Calculated properties

Calculations on Al5P3As2 in I-4m2 with PET-OMat-S+D3(BJ) (machine-learned potential) yield a bulk modulus B of 82 GPa.
With WC, we obtain for Cu4InAu3Sn4 in P4mm a near-Fermi-level density of states (DOS, window half-width ≈ 0.4 eV) of 0.326 states/eV per atom.
Calculations on TiTa in Cmmm (uniaxial strain ε = -1.6% along [100]) with PET-OMAD-S (machine-learned potential) yield an E(ε) − E(0) of 0.500 meV/atom and a uniaxial normal stress (compression negative) of -0.552 GPa.
With DFT (LDA), we obtain for a two-dimensional (2D) nanosheet of SnZrTiS6 a theoretical VBM–CBM gap of 0.4 eV.
With DFT (r2SCAN), we obtain for PtOS in P3m1 a theoretical smallest valence-to-conduction band gap at the same k-point of 1.346 eV.
Experimentally, GaN (P63mc) has a volume of 11.52 Å³/atom (diffraction). With PET-OMAD-S+D3(BJ) (machine-learned potential), we obtain for wurtzite GaN in P63mc a mean atomic volume of 11 A^3/atom.
Calculations on NbMoCN in P3m1 (+1.5% uniaxial strain along [0001]) with DFT-PBE yield a theoretical VBM–CBM gap of 0.0 eV.
With rev-vdW-DF2, we obtain for InB2Sb3 in P3m1 a near-Fermi-level density of states (DOS, window half-width ≈ 0.4 eV) of 0.365 states/eV per atom.
Experimentally, ZnO (P63mc) has a static permittivity of 9 (300 K, bulk). Calculations on ZnO with DFT-PBEsol (remark: doubtful) yield a low-frequency dielectric constant of 11.
Calculations on CdZn3O4 in Cm with vdW-DF2 yield an electron band mass of 0.10 m₀.
With DFT-PBEsol, we obtain for Re2RuPtSi2 in Pmn21 ((010) in-plane biaxial strain of -0.8%) a cell length a of 3.910 Å, a b-axis length of 5.916 Å, a unit-cell parameter c of 7.033 Å, a volumetric mass density of 14.80 g/cm³, a mean nearest-neighbour distance of 2.345 Å and a min. Re–1NN distance of 2.402 Å.
With DFT (r2SCAN), we obtain for rutile GeO2 ((001) in-plane biaxial strain of +1.6%) an E(ε) − E(0) of 5.622 meV/atom and an average in-plane stress (σ_xx + σ_yy)/2 (tensile > 0) of 5.814 GPa.
Calculations on Mg4HfSiO8 in C2/m with DFT-PBE yield an electron band mass of 0.42 m₀.
With GW (G0W0 from PBEsol), we obtain for In3Al2P4Sb in Cm a theoretical VBM–CBM gap of 1.4 eV.
Calculations on Cr2Br5 in C2/c with DFT (r2SCAN) (remark: doubtful) yield an electron band mass of 1.96 m₀.
With PBE+U, we obtain for GdZnGe in P63/mmc a cell length a of 4.261 Å and a unit-cell parameter c of 16.05 Å.
With DFT-PBEsol, we obtain for In4Al2N5P in Cm (+3.6% biaxial strain in (001), no Poisson relaxation) a mean nearest-neighbour distance of 2.117 Å, a min. In–1NN distance of 2.156 Å and a first-shell In bond distance (max.) of 2.471 Å.
With DFT-PBEsol, we obtain for Mn2Fe2CoNi3 in P4mm ((001) in-plane biaxial strain of -1.5%) a cell length a of 2.396 Å, a unit-cell parameter c of 14.35 Å, a volumetric mass density of 9.199 g/cm³, a mean nearest-neighbour distance of 2.393 Å, a min. Fe–1NN distance of 2.396 Å and a first-shell Fe bond distance (max.) of 2.499 Å.
Calculations on MnFePtNi in Pmmm (uniaxial strain ε = +3% along [100]) with TPSS yield a magnetic moment per atom of 1.8 μB/atom.
With PET-OMAD-S (machine-learned potential), we obtain for TlGaBi2 in P4/mmm ((001) in-plane biaxial strain of +2%) an E(ε) − E(0) of 2.417 meV/atom and an average in-plane stress (σ_xx + σ_yy)/2 (tensile > 0) of 0.700 GPa.
Calculations on Ga5InN6 in Cm with PET-MAD-S 1.6 (machine-learned potential) yield a mean atomic volume of 12 A^3/atom.
Experimentally, unstrained GaSe (R3m) has a band gap of 2.1 eV (Photoluminescence). With PBE+D3(BJ), we obtain for γ-GaSe in R3m (+1.6% biaxial strain in the (0001) plane) a theoretical smallest valence-to-conduction band gap at the same k-point of 0.416 eV.
With DFT-PBE, we obtain for ScInN2 in R-3m (uniaxial strain ε = +1.5% along [0001]) an electron band mass of 0.40 m₀.
With DFT (r2SCAN), we obtain for Fe2SSe in P21/m (remark: doubtful: it includes the strain energy of another functional's geometry) an enthalpy of formation of -0.3 eV/atom.